formula, symmetry, case, method, remark, result, observed
rhombohedral ScCdInO4, R3m, +0.8% (0001) biaxial strain, PBEsol, -, volume 13.8 Å³/atom, -
WCu5, P6322, at 3 GPa, PBE, -, volume 12.6 Å³/atom, -
zincblende InP, -, -, PET-OMat-S+D3(BJ) (machine-learned potential), without LO-TO splitting, highest zone-center phonon frequency 296 cm-1, "highest zone-centre phonon = 306.9 cm⁻¹ (zinc blende (B3), confocal micro-Raman)"
zincblende SiGe, -, -, PBEsol, -, volume 21.2 Å³/atom, -
C15 ZrCo2, -, -, PBEsol, -, formation energy -0.37 eV/atom, "formation enthalpy = -107 kJ/mol (298 K, direct synthesis calorimetry)"
WTe2, -, "two-dimensional crystal, uniaxially strained by -1.5% along a shortest lattice vector", WC, -, hole mass (harmonic mean over directions) 0.438 m_e, -
cubic Re, Fm-3m, -, PET-OMAD-S (machine-learned potential), -, volume 14.6 Å³/atom, Re (P63/mmc): volume = 14.71 Å³/atom (diffraction)
orthorhombic SiC3, Imm2, +2% [100] uniaxial strain, PBE+D3(BJ), -, hole mass (harmonic mean over directions) 0.541 m_e, -
monoclinic IrCoSi2, P21, +2% [100] uniaxial strain, PBEsol, -, longest distance from Co to its first shell of neighbours 2.910 Å; mean transverse strain -0.722 %, -
trigonal W2SSe3, P3m1, -1% [1-100] uniaxial strain, GFN1-xTB (tight binding), -, "energy relative to the unstrained cell 1.027 meV/atom; uniaxial stress, positive in tension -1.850 GPa", -
orthorhombic ScNbSi2, Pmc21, -1% (001) biaxial strain, PBE, -, volume 16.2 Å³/atom, -
monoclinic Hf2ZrS6, C2/m, -4.5% (001) biaxial strain, PBE+D3(BJ), -, longest distance from S to its first shell of neighbours 2.564 Å; strain normal to the (001) plane 3.210 %, -
tetragonal RbFeH4, P4/mmm, -, r2SCAN, not the ground state; doubtful: it includes the strain energy of another functional's geometry, formation energy 0.13 eV/atom, -
FePtNi2, Pmmm, -0.8% biaxial strain in the (001) plane, MACE-MPA-0 (machine-learned potential), -, "energy relative to the unstrained cell 1.690 meV/atom; mean in-plane stress, positive in tension -2.693 GPa", -
orthorhombic perovskite NaTaO3, Pnma, +1% [001] uniaxial strain, PET-OMat-S (machine-learned potential), -, "energy relative to the unstrained cell 0.777 meV/atom; uniaxial stress, positive in tension 2.015 GPa", -
monoclinic YSc2InN4, P2/m, +1% [001] uniaxial strain, PBE, -, volume 12.8 Å³/atom, -